(10-11) Ir2Cu3 surface (R-3m), 6.9 Å thick film | SOGGA | average DOS within approximately ±0.2 eV of the Fermi level: 0.741 states/eV per atom
RuIr2Co (I-4m2), Pt substitutional on Ru, Pt doping level: 12.5% | r2SCAN (remark: doubtful: the cells may be in different spin or electronic states, so their differences needn't come from the stated change) | a-axis length: 3.780 Å | c: 7.518 Å | ⟨d_NN⟩ (dopant site, 12-fold coordination): 2.692 Å | relative change in volume per atom: 2.673 %
PbZrO3 (Imma), neutral missing O atom (site 1 of 2), 30-atom host supercell | HISS (remark: doubtful: the cells may differ in a second way, such as a distortion that only some of them made, so their differences needn't come from the stated change) | theoretical maximum bandgap in the neighbourhood of the Fermi energy: 1.976 eV | theoretical energy gap between occupied and unoccupied states: 1.626 eV
VCr2AlB4 (Pmmm), neutral O interstitial, 32-atom host supercell | LDA | average DOS within approximately ±0.4 eV of the Fermi level: 0.368 states/eV per atom
Ti5Si3O (P6_3/mcm), neutral N interstitial, 36-atom cell, μ_i = μ_i(pure element) | r²SCAN+rVV10 | formation enthalpy: -0.25 eV
WRu3Ge4 (R3) | TM | average DOS within approximately ±0.4 eV of the Fermi level: 0.609 states/eV per atom
(11-20) ZrTiAs2 surface (P-3m1), 3.7 Å thick film | SG4 | electron work function: 4.66 eV
Sr2Pt4CuAl3 (P-4m2), In substitutional on Al (4-fold site), sublattice concentration 1/12 | LDA (remark: doubtful: it includes the strain energy of another functional's geometry) | substitution energy E_sub: 0.68 eV
Cs3GaP2 (P2_1/c), Si substitutional on Ga (site 1 of 2), sublattice concentration 1/8 | PBEsol | M_tot per cell: 1 Bohr magnetons | largest atomic spin magnetic moment: 0.119 Bohr magnetons
La2Sc4As2S (Cm) | r²SCAN+rVV10 | volume: 23.9 Å³/atom
LaSeS (Cm) | HSE06 | volume: 28.0 Å³/atom
Hf5NbN6 (P-6m2), neutral H interstitial, 48-atom cell | PBEsol | average DOS within approximately ±0.4 eV of the Fermi level: 0.245 states/eV per atom
InGaS2 (I4/mcm), neutral missing Ga atom, 32-atom cell, μ_i = μ_i(pure element) | r²SCAN-L (remark: doubtful: it includes the strain energy of another functional's geometry) | formation enthalpy: 3.61 eV
(11-20) PbSe surface (P6_3/mmc), 4.2 Å thick film | HSE06 | conduction band minimum below the vacuum level: 3.40 eV; vs expt.: PbSe (Fm-3m): electron affinity 4.2 eV
Zr3Fe2Au (P4/mmm) | EAM (force field) | volume: 17.6 Å³/atom
MoRu4Co (P-6m2), (11-20) surface, 6.7 Å film | r2SCAN | electron work function: 4.31 eV
HfZr2Ti4N7 (R3m), O substituting for N (site 4 of 7), 4.76% O | BEEF-vdW | average DOS within approximately ±0.4 eV of the Fermi level: 0.394 states/eV per atom
Ti3Co3Ge2Si (P-62m), Ru substituting for Co, 16.7% Ru | PBEsol | a-axis length: 6.174 Å | c: 3.628 Å | ⟨d_NN⟩ (dopant site, 12-fold coordination): 2.662 Å | relative change in volume per atom: 1.986 %
(1 1 0) zinc-blende CuI surface, 6.3 Å thick film | PET-MAD-S 1.6 (machine-learned potential) | surface energy γ: 0.11 J m-2
Pt5CdSi (P4/mmm) | PBEsol | average DOS within approximately ±0.4 eV of the Fermi level: 0.648 states/eV per atom
(3 1 1) CaTl3 surface (Pm-3m), 8.6 Å thick film | HSE06 (remark: doubtful) | average DOS within approximately ±0.2 eV of the Fermi level: 0.419 states/eV per atom
V2Ru (Cmcm) | r2SCAN | volume: 13.2 Å³/atom
SrAgCu (I-4m2), Mn substitutional on Cu, sublattice concentration 1/10 | r2SCAN | a-axis length: 4.354 Å | c: 15.82 Å | ⟨d_NN⟩ (dopant site, 3-fold coordination): 2.569 Å | relative change in volume per atom: 1.314 %
PtCu2Al (I-4m2) | EAM (force field) (remark: without LO-TO splitting) | highest Γ-point phonon frequency: 304 cm-1
Sc2AsSe (P4/mmm) | r2SCAN | average DOS within approximately ±0.4 eV of the Fermi level: 0.382 states/eV per atom
In9Sn2Bi (P4/mmm), neutral In on the Sn site, 24-atom host supercell | LDA (remark: doubtful: the cells may differ in a second way, such as a distortion that only some of them made, so their differences needn't come from the stated change) | average DOS within approximately ±0.4 eV of the Fermi level: 0.492 states/eV per atom
half-Heusler ErNiSb (F-43m) | PBEsol+SOC | net spin moment: 0.89 μB/atom
InGa6AlN8 (F-43m), neutral missing N atom (next to 3 Ga and 1 In), 32-atom host supercell | HSE06 (remark: doubtful) | M_tot per cell: 0.500 Bohr magnetons | largest atomic spin magnetic moment: 0.070 Bohr magnetons
Ti2CuH2 (I4/mmm) | OFR2 | average DOS within approximately ±0.2 eV of the Fermi level: 0.648 states/eV per atom
LiLa2O3H (Immm), (010) surface, 9.3 Å film | BLYP | theoretical minimum direct band gap: 2.020 eV
Cu2SiS3 (Cmc2_1), Zn substitutional on Cu, sublattice concentration 1/12 | HSE06 | theoretical maximum bandgap in the neighbourhood of the Fermi energy: 1.063 eV | theoretical energy gap between occupied and unoccupied states: 0.888 eV | M_tot per cell: 1 Bohr magnetons | largest atomic spin magnetic moment: 0.200 Bohr magnetons; vs expt.: undoped Cu2SiS3 (Cc): band gap 2.56 eV (powder)
CaMgAu2 (P4/mmm), neutral missing Mg atom, 32-atom cell, μ_i = μ_i(pure element) | optB88-vdW (remark: doubtful: it includes the strain energy of another functional's geometry) | formation enthalpy: 1.50 eV